| Formula | Space group | Case | Theory | Remark | Result | measured |
|---|---|---|---|---|---|---|
| C5Cr2Hf2W | #166 | Mo replacing W (Mo_W), 1 in 4 | GGA-PBEsol | - | substitution energy -0.17 eV | - |
| Fe3Ge2Zr | #194 | neutral Fe self-interstitial (Fe_i), 36-atom cell | r²SCAN+rVV10 | - | electronic density of states near the Fermi level (within about 0.4 eV) 0.624 states/eV per atom; degree of spin polarisation around EF -12.68 %; total spin magnetic moment of the cell 38.76 Bohr magnetons; highest spin moment of any atom 2.822 Bohr magnetons | - |
| AuGa6Ru5 | #71 | neutral Ru vacancy (V_Ru) (site 1 of 3), 24-atom cell | rev-vdW-DF2 | - | electronic density of states near the Fermi level (within about 0.4 eV) 0.461 states/eV per atom | - |
| Ni2Si3Ti | #139 | Cu replacing Ni (Cu_Ni) (5-fold site), 1 in 16 | GGA-PBEsol | doubtful: it relaxed to a cell whose proportions differ from the given one's by over 8% | electronic density of states near the Fermi level (within about 0.4 eV) 0.451 states/eV per atom | - |
| AsP | #11 | nanosheet, 2 layers | HSE06+D3(BJ) | - | theoretical energy gap 1.71 eV | bulk P0.5As0.5 (alloy, Cmce): band gap = 0.26 eV (absorption edge from polarised infrared reflection) |
| BaSrAu3 | Amm2 | - | GGA-PBEsol | - | formation enthalpy -0.68 eV/atom | - |
| S3SnTeV | #156 | neutral S self-interstitial (S_i), 24-atom cell, from the pure elements | r²SCAN | doubtful: it includes the strain energy of another functional's geometry | E_f 1.67 eV | - |
| Co2Ga2Sn | #164 | - | HSE06 | - | theoretical energy gap 0.00 eV | - |
| SeTeY2 | #194 | (11-20)-oriented surface, 8.2 Å film | GGA-PBEsol | - | theoretical energy gap 0.00 eV | - |
| Bi5S8 | #216 | neutral Bi vacancy (V_Bi) (6-fold site), 26-atom cell | LDA | - | electronic density of states near the Fermi level (within about 0.4 eV) 0.585 states/eV per atom | - |
| VAl4O7 | Cmcm | Ti substituting for V, 1 in 4 | r²SCAN | - | substitution energy -0.43 eV | - |
| Al2LaY | #123 | Ge replacing Al (Ge_Al), 1 in 16 | PET-OMat-S (machine-learned potential) | - | substitution energy -0.55 eV | - |